PbHfO3 (R3m) by HSE06 with spin-orbit coupling -> single-axis share of the spin texture at the conduction band minimum in HSE06 50 %, CB-edge spin splitting Δ<sub>c</sub> from HSE06 11 meV, energy gap E<sub>g</sub> from the HSE06 hybrid functional with spin–orbit interaction 3.80 eV, fraction of the valence-band-edge spin texture along a single axis (HSE06) 95 %, HSE06 spin-splitting energy ΔE at the VBM 13 meV, Rashba spin-orbit coupling parameter at the bottom of the conduction band in HSE06 0.32 eV Å; vs measured: PbHfO3 (perovskite, Pbam): band gap 3.4 eV (optical measurement)
ZnThTeO6 (P312) by HSE06 with spin-orbit coupling -> single-axis share of the spin texture at the conduction band minimum in HSE06 53 %, CB-edge spin splitting Δ<sub>c</sub> from HSE06 1 meV, energy gap E<sub>g</sub> from the HSE06 hybrid functional with spin–orbit interaction 4.79 eV, HSE06 spin-splitting energy ΔE at the VBM 84 meV, Rashba spin-orbit coupling parameter at the bottom of the conduction band in HSE06 0.06 eV Å, overall uniaxial spin fraction at the conduction band minimum in HSE06 53 %
Bi2In2TeSe5 (R3m) by HSE06 with spin-orbit coupling -> single-axis share of the spin texture at the conduction band minimum in HSE06 50 %, CB-edge spin splitting Δ<sub>c</sub> from HSE06 183 meV, energy gap E<sub>g</sub> from the HSE06 hybrid functional with spin–orbit interaction 0.26 eV, fraction of the valence-band-edge spin texture along a single axis (HSE06) 50 %, HSE06 spin-splitting energy ΔE at the VBM 202 meV, Rashba spin-orbit coupling parameter at the bottom of the conduction band in HSE06 1.88 eV Å
cesium bismuth fluoride (CsBiF<sub>4</sub>) (Cmc2<sub>1</sub>, No. 36) by HSE06 with spin-orbit coupling -> single-axis share of the spin texture at the conduction band minimum in HSE06 100 %, CB-edge spin splitting Δ<sub>c</sub> from HSE06 109 meV, energy gap E<sub>g</sub> from the HSE06 hybrid functional with spin–orbit interaction 3.90 eV, fraction of the valence-band-edge spin texture along a single axis (HSE06) 100 %, HSE06 spin-splitting energy ΔE at the VBM 3 meV, Rashba spin-orbit coupling parameter at the bottom of the conduction band in HSE06 1.03 eV Å
thallous phosphate (P6<sub>3</sub>, No. 173) by HSE06 with spin-orbit coupling -> single-axis share of the spin texture at the conduction band minimum in HSE06 48 %, CB-edge spin splitting Δ<sub>c</sub> from HSE06 0.000 meV, energy gap E<sub>g</sub> from the HSE06 hybrid functional with spin–orbit interaction 3.49 eV, HSE06 spin-splitting energy ΔE at the VBM 14 meV, Rashba spin-orbit coupling parameter at the bottom of the conduction band in HSE06 0.05 eV Å, overall uniaxial spin fraction at the conduction band minimum in HSE06 48 %
Hg<sub>3</sub>W<sub>7</sub>As<sub>2</sub>S<sub>12</sub> (P1, No. 1) by HSE06 with spin-orbit coupling -> single-axis share of the spin texture at the conduction band minimum in HSE06 94 %, CB-edge spin splitting Δ<sub>c</sub> from HSE06 32 meV, energy gap E<sub>g</sub> from the HSE06 hybrid functional with spin–orbit interaction 1.53 eV, HSE06 spin-splitting energy ΔE at the VBM 511 meV, Rashba spin-orbit coupling parameter at the bottom of the conduction band in HSE06 0.31 eV Å, overall uniaxial spin fraction at the conduction band minimum in HSE06 94 %
lead mercury sulfide (PbHgS<sub>2</sub>) (P3m1, No. 156) by HSE06 with spin-orbit coupling -> single-axis share of the spin texture at the conduction band minimum in HSE06 50 %, CB-edge spin splitting Δ<sub>c</sub> from HSE06 4 meV, energy gap E<sub>g</sub> from the HSE06 hybrid functional with spin–orbit interaction 1.16 eV, HSE06 spin-splitting energy ΔE at the VBM 58 meV, Rashba spin-orbit coupling parameter at the bottom of the conduction band in HSE06 0.34 eV Å, overall uniaxial spin fraction at the conduction band minimum in HSE06 50 %
PbHgSeS (P3m1, No. 156) by HSE06 with spin-orbit coupling -> single-axis share of the spin texture at the conduction band minimum in HSE06 50 %, CB-edge spin splitting Δ<sub>c</sub> from HSE06 0.000 meV, energy gap E<sub>g</sub> from the HSE06 hybrid functional with spin–orbit interaction 1.19 eV, HSE06 spin-splitting energy ΔE at the VBM 84 meV, Rashba spin-orbit coupling parameter at the bottom of the conduction band in HSE06 0.22 eV Å, overall uniaxial spin fraction at the conduction band minimum in HSE06 50 %